First-principles data

A15 triniobium germanide, uniaxial strain ∥ [110]: -0.75% by r2SCAN -> density 8.562 g/cm³, mean distance to the nearest neighbour 2.618 Å, longest distance from Ge to its first shell of neighbours 2.882 Å, mean transverse strain 0.340 % [lab value: unstrained Nb3Ge (β-W type, Pm-3n): density 8.47 g/cm³ (X-ray density)]
Ga3AlSb4 in Cm by r2SCAN -> density 5.121 g/cm³, mean distance to the nearest neighbour 2.579 Å, lattice constant a 14.50 Å, lattice constant b 4.356 Å, lattice constant c 7.540 Å, β of the conventional cell 100.0 °
K₂Ti₂F₄BrCl₃ in I4mm, #107 by r2SCAN -> density 2.802 g/cm³, mean distance to the nearest neighbour 2.340 Å, lattice constant a 5.543 Å, lattice constant c 16.83 Å, mean distance from Cl to its nearest neighbour 2.441 Å, mean distance from Br to its nearest neighbour 2.583 Å
La₂Ni₂SiP in P6̄m2, #187 by r2SCAN -> density 6.327 g/cm³, mean distance to the nearest neighbour 2.592 Å, lattice constant a 4.033 Å, lattice constant c 8.466 Å, mean distance from the Si site to its 3 nearest neighbours 2.328 Å
In₃GaSb₄ in R3̄m, #166 by r2SCAN -> density 6.918 g/cm³, mean distance to the nearest neighbour 2.975 Å, lattice constant a 4.261 Å, lattice constant c 41.28 Å, mean distance from the Sb site to its 6 nearest neighbours 3.003 Å
Sr₄In₆O₁₂Te in I4̄3m, #217 by HSE06 -> density 4.213 g/cm³, mean distance to the nearest neighbour 2.158 Å, lattice constant a 10.23 Å, mean distance from the In site to its 4 nearest neighbours 2.044 Å
Ag₃BiS₄ in I4̄2m, #121 by r2SCAN -> density 5.500 g/cm³, mean distance to the nearest neighbour 2.524 Å, lattice constant a 5.843 Å, lattice constant c 11.69 Å, mean distance from the Bi site to its 4 nearest neighbours 2.560 Å
CaGe in Cmcm, #63 by r2SCAN -> density 3.799 g/cm³, mean distance to the nearest neighbour 2.845 Å, lattice constant a 4.558 Å, lattice constant b 10.76 Å, lattice constant c 4.017 Å, mean distance from the Ge site to its 2 nearest neighbours 2.584 Å [lab value: a = 4.57, b = 10.832, c = 3.998 Å (single crystal, 200 K, single-crystal X-ray diffraction, on the paper's own axes)]
MoVB₄ in P6/mmm, #191 by r2SCAN -> density 6.390 g/cm³, mean distance to the nearest neighbour 1.944 Å, lattice constant a 3.022 Å, lattice constant c 6.248 Å, mean distance from the Mo site to its 12 nearest neighbours 2.394 Å
Y₆In₂GaP₃ in C2/m, #12 by PBEsol -> density 5.200 g/cm³, mean distance to the nearest neighbour 2.833 Å, lattice constant a 6.700 Å, lattice constant b 11.58 Å, lattice constant c 7.935 Å, β of the conventional cell 106.3 °
CoNi5Al2 in I4/mmm by r2SCAN -> density 7.625 g/cm³, mean distance to the nearest neighbour 2.491 Å, lattice constant a 5.044 Å, lattice constant c 6.957 Å, mean distance from Ni to its 12 nearest neighbours 2.501 Å, mean distance from Co to its 12 nearest neighbours 2.501 Å
K₂CdBrCl₃ in Cm, #8 by HSE06 -> density 2.979 g/cm³, mean distance to the nearest neighbour 2.811 Å, lattice constant a 14.23 Å, lattice constant b 4.123 Å, lattice constant c 8.286 Å, β of the conventional cell 120.2 °
Cs₂Li₂SeTe in P4mm, #99 by r2SCAN -> density 4.179 g/cm³, mean distance to the nearest neighbour 3.075 Å, lattice constant a 4.862 Å, lattice constant c 8.174 Å, mean distance from the Cs site to its first shell of neighbours 3.856 Å
Ta₇NbMo₄ in I4/mmm, #139 by r2SCAN -> density 14.10 g/cm³, mean distance to the nearest neighbour 2.786 Å, lattice constant a 4.575 Å, lattice constant c 19.62 Å, mean distance from Ta to its 8 nearest neighbours 2.830 Å, mean distance from Nb to its 8 nearest neighbours 2.805 Å
SrCaNBr in R3̄m, #166 by HSE06 -> density 4.103 g/cm³, mean distance to the nearest neighbour 2.691 Å, lattice constant a 3.811 Å, lattice constant c 42.79 Å, mean distance from the Br site to its 6 nearest neighbours 3.180 Å
KAl₂NbO₆ in R3, #146 by r2SCAN -> density 4.443 g/cm³, mean distance to the nearest neighbour 1.956 Å, lattice constant a 5.166 Å, lattice constant c 13.68 Å, mean distance from the Al site to its 6 nearest neighbours 1.955 Å
monoclinic barium carbonate, at 12 GPa by r2SCAN -> density 5.617 g/cm³, mean distance to the nearest neighbour 1.562 Å, shortest distance from C to its first shell of neighbours 1.280 Å, longest distance from C to its first shell of neighbours 1.283 Å, change in volume -25.66 % [lab value: BaCO3 (witherite, Pnma) at ambient pressure: density 4.28 g/cm³ (approximate)]
TiSnS₃Se in Cm, #8 by r2SCAN+rVV10 -> density 4.246 g/cm³, mean distance to the nearest neighbour 2.484 Å, lattice constant a 13.38 Å, lattice constant b 3.560 Å, lattice constant c 6.314 Å, β of the conventional cell 117.3 °
Ti₃Sn in Pm3̄m, #221, (001)-plane biaxial strain: +1.6% by r2SCAN -> density 6.040 g/cm³, mean distance to the nearest neighbour 2.924 Å, shortest distance from Sn to its first shell of neighbours 2.924 Å, longest distance from Sn to its first shell of neighbours 2.985 Å, strain normal to the (001) plane -2.590 % [lab value: unstrained Ti3Sn (P63/mmc): density 6 g/cm³]
CsRbGeBr₂Cl₂ in I4mm, #107 by HSE06 -> density 3.358 g/cm³, mean distance to the nearest neighbour 2.867 Å, lattice constant a 5.517 Å, lattice constant c 16.95 Å, mean distance from Br to its nearest neighbour 2.759 Å, mean distance from Cl to its nearest neighbour 2.687 Å
MgLaAgP2 in P3m1 by r2SCAN -> density 5.017 g/cm³, mean distance to the nearest neighbour 2.670 Å, lattice constant a 4.269 Å, lattice constant c 6.986 Å, mean distance from the Ag site to its 4 nearest neighbours 2.624 Å
GeS₂ (germanium disulphide) in P2₁, #4 by HSE06 -> density 2.937 g/cm³, mean distance to the nearest neighbour 2.227 Å, lattice constant a 5.724 Å, lattice constant b 10.12 Å, lattice constant c 6.044 Å, β of the conventional cell 117.9 ° [lab value: GeS2 (phase not stated): density 2.9 g/cm³]
La5LiS8 in I-4 by r2SCAN -> density 4.791 g/cm³, mean distance to the nearest neighbour 2.882 Å, lattice constant a 8.699 Å, lattice constant c 8.776 Å, mean distance from the Li site to its 4 nearest neighbours 2.869 Å
Heusler TiCo₂Ga, (001)-plane biaxial strain: +1.5% by r2SCAN -> density 7.926 g/cm³, mean distance to the nearest neighbour 2.521 Å, shortest distance from Co to its first shell of neighbours 2.521 Å, longest distance from Co to its first shell of neighbours 2.521 Å, strain normal to the (001) plane -1.432 %
AgYAl in P63/mmc by r2SCAN -> density 5.726 g/cm³, mean distance to the nearest neighbour 2.834 Å, lattice constant a 4.600 Å, lattice constant c 7.082 Å, mean distance from the Ag site to its 3 nearest neighbours 2.656 Å
Y₃Ru₂Zn in P4/mmm, #123 by PBEsol -> density 7.404 g/cm³, mean distance to the nearest neighbour 2.919 Å, lattice constant a 3.390 Å, lattice constant c 10.43 Å, mean distance from the Zn site to its 14 nearest neighbours 3.218 Å
LaY₃O₄Br₂I₂ in I4mm, #107 by r2SCAN+D3(BJ) -> density 5.423 g/cm³, mean distance to the nearest neighbour 2.588 Å, lattice constant a 5.576 Å, lattice constant c 17.40 Å, mean distance from Y to its 4 nearest neighbours 2.236 Å, mean distance from La to its 4 nearest neighbours 2.382 Å
KAgZn₃S₄ in Cm, #8 by HSE06 -> density 3.951 g/cm³, mean distance to the nearest neighbour 2.436 Å, lattice constant a 13.96 Å, lattice constant b 3.902 Å, lattice constant c 10.07 Å, β of the conventional cell 133.7 °
WCo₃AlCu in I4/mmm, #139 by PBEsol -> density 10.75 g/cm³, mean distance to the nearest neighbour 2.468 Å, lattice constant a 3.795 Å, lattice constant c 19.36 Å, mean distance from Al to its 8 nearest neighbours 2.452 Å, mean distance from Cu to its 8 nearest neighbours 2.452 Å
CoAlO₃ in R3̄, #148 by r2SCAN -> density 5.220 g/cm³, mean distance to the nearest neighbour 1.859 Å, lattice constant a 4.778 Å, lattice constant c 12.93 Å, mean distance from the Co site to its 6 nearest neighbours 1.912 Å
spinel nickel orthogermanate, (001)-plane biaxial strain: -1% by HSE06 -> density 6.118 g/cm³, mean distance to the nearest neighbour 1.850 Å, shortest distance from Ni to its first shell of neighbours 2.044 Å, longest distance from Ni to its first shell of neighbours 2.070 Å, strain normal to the (001) plane 0.960 %
W2AlGaS8 in Cm by r2SCAN -> density 5.209 g/cm³, mean distance to the nearest neighbour 2.321 Å, lattice constant a 11.15 Å, lattice constant b 6.790 Å, lattice constant c 6.127 Å, β of the conventional cell 97.56 °